Simulation summary

## Hf2SnSSe5 (P3m1)
rev-vdW-DF2 results
theoretical band-gap energy: 0.38 eV

## ScZrRh2 (No. 225)
MS2 results
DOS within ~0.2 eV of E_F: 0.802 states/eV per atom
average Fermi velocity: 4.215 10⁵ m/s

## Sc6Ir3Cu2Ag (No. 71)
r2SCAN meta-GGA results
DOS within ~0.4 eV of E_F: 0.558 states/eV per atom
maximum zone-centre vibrational frequency of the computational cell: 282.8 cm⁻¹
Sc2IrCu–Sc2IrAg mixing energy (Fm-3m endmembers as reference): 1.556 meV/atom

## Ca3PbF8 (No. 221), +1.6% biaxial strain in the (001) plane, other dimensions held
r2SCAN meta-GGA results
theoretical band-gap energy: 5.46 eV

## Pt2InGa (No. 123)
r2SCAN meta-GGA results
ρλ along the c-axis: 10.89 10⁻¹⁶ Ω m²

## RuAsO4 (No. 109)
r2SCAN meta-GGA results
remark: without LO-TO splitting
maximum zone-center phonon frequency (no LO-TO splitting): 804 cm⁻¹

## Nb2ZnC (No. 194)
r²SCAN+rVV10 results
average volume per atom: 14.4 Å3/atom

## Ba2PdAuP2 (No. 187), at 2 GPa
HSE06 hybrid DFT results
average volume per atom: 24.3 Å3/atom

## Al5NAs4 (Imm2)
r2SCAN meta-GGA results
ρ: 3.771 g cm⁻³
nearest-neighbor distance averaged over all atoms: 2.238 Å
lattice parameter a: 3.827 Å
cell parameter along the b axis: 19.39 Å
c-axis length: 5.325 Å
average Al nearest-neighbor distance: 2.159 Å

## monoclinic arsenic telluride, +2% biaxial strain in the (001) plane, other dimensions held
HSE06+D3 results
remark: without LO-TO splitting
maximum zone-center phonon frequency (no LO-TO splitting): 213 cm⁻¹
observed: unstrained As2Te3 (alpha, monoclinic, C2/m): highest zone-centre phonon = 200 cm⁻¹ (powder, 300 K, Raman spectroscopy)

## Ag2LaYSe4 (No. 10)
DFT (PBEsol) results
theoretical band-gap energy: 1.47 eV

## ScGeSbTe4 (No. 160)
rVV10 results
lowest zone-centre optic mode frequency (negative when imaginary): 33.16 cm⁻¹

## LiAg4F5 (No. 87)
r2SCAN meta-GGA results
average volume per atom: 12.7 Å3/atom

## NbAl (No. 227)
DFT (PBEsol) results
average volume per atom: 16.4 Å3/atom

## Pd4AuIn (No. 2)
SG4 results
DOS within ~0.4 eV of E_F: 0.632 states/eV per atom

## Zr2VC3 (No. 71), on the lattice of Zr2TiC3
PBEsol+DMFT results
maximum dynamically screened moment of a d shell in the paramagnetic state: 0.186 μB
maximum equal-time d-shell moment: 1.758 μB
quasiparticle mass renormalization: 1.148

## Cs2PdClBr3 (No. 38)
vdW-DF3-opt1 results
orientationally averaged effective hole mass (harmonic average): 3.171 m_0

## VWS2Se2 (No. 8), on the lattice of MoWS2Se2
SCAN+rVV10 results
theoretical band-gap energy: 0.00 eV

## La2SeSCl2 (No. 31)
HSE06 hybrid DFT results
orientationally averaged effective hole mass (harmonic average): 0.713 m_0
Voigt–Reuss–Hill shear modulus: 30.46 GPa
Hill-averaged Young's modulus: 78.92 GPa
maximum zone-centre vibrational frequency of the computational cell: 250.0 cm⁻¹
LaSeCl–LaSCl mixing energy (Pnma endmembers as reference): 6.035 meV/atom
ν (Hill average): 0.295

## In2GaSb3 (Imm2)
r2SCAN meta-GGA results
lowest zone-centre optic mode frequency (negative when imaginary): 43.42 cm⁻¹
isotropic average of the lattice thermal conductivity tensor at room temperature: 12.78 W/m-K
lattice thermal conductivity (κ_xx + κ_yy + κ_zz)/3 at room temperature with one isotope per element: 12.87 W/m-K

## Hf2Se3Te (No. 156), -1.5% uniaxial strain along [1-100]
rVV10 results
average volume per atom: 26.9 Å3/atom

## cubic double perovskite strontium aluminum niobate, +1.6% uniaxial strain along [110]
PET-OMat-S (machine-learned potential) results
E_strained − E_unstrained: 2.452 meV/atom
σ_uniaxial (tensile > 0): 3.973 GPa

## SrCa3Au4Sb4 (No. 42)
PET-OMAD-S (machine-learned potential) results
incompressibility: 53 GPa

## GaAl3AsSb3 (No. 156)
r²SCAN+SOC results
formation energy: -0.28 eV/atom

## NaPt3B (No. 191)
DFT (PBEsol) results
formation energy: -0.42 eV/atom

## MoRuRhPt (No. 47)
DFT (PBEsol) results
DOS within ~0.2 eV of E_F: 0.946 states/eV per atom
average Fermi velocity: 3.997 10⁵ m/s
Voigt–Reuss–Hill shear modulus: 176.3 GPa
Hill-averaged Young's modulus: 445.7 GPa
unscreened plasma energy averaged over polarisation directions: 6.028 eV
ρ × λ (directional average): 6.798 10⁻¹⁶ Ω m²

## RbNaMgZnAs2 (No. 25)
r2SCAN meta-GGA results
RbNaMg2As2–RbNaZn2As2 mixing energy (P4mm endmembers as reference): -8.222 meV/atom

## BaSr2GaO (No. 123)
r2SCAN meta-GGA results
DOS within ~0.2 eV of E_F: 0.779 states/eV per atom
unscreened plasma energy averaged over polarisation directions: 2.894 eV
basal-plane Drude plasma energy ħω_p: 3.072 eV
Drude plasma energy ħω_p along the c axis: 2.501 eV
ρ × λ (directional average): 22.21 10⁻¹⁶ Ω m²
basal-plane ρλ: 19.45 10⁻¹⁶ Ω m²

## Na2AuCuTe2 (No. 187)
HSE06 hybrid DFT results
theoretical min. direct gap: 0.196 eV

## Mg8SeSTe6 (No. 6), +1% uniaxial strain along [010]
r2SCAN meta-GGA results
remark: without LO-TO splitting
maximum zone-center phonon frequency (no LO-TO splitting): 312 cm⁻¹

## nitrous oxide (No. 62), at 4 GPa
rVV10 results
theoretical min. direct gap: 5.436 eV

## Ca2PdO4 (No. 65)
PBEsol+DMFT results
maximum dynamically screened moment of a d shell in the paramagnetic state: 0.000 μB
maximum equal-time d-shell moment: 1.111 μB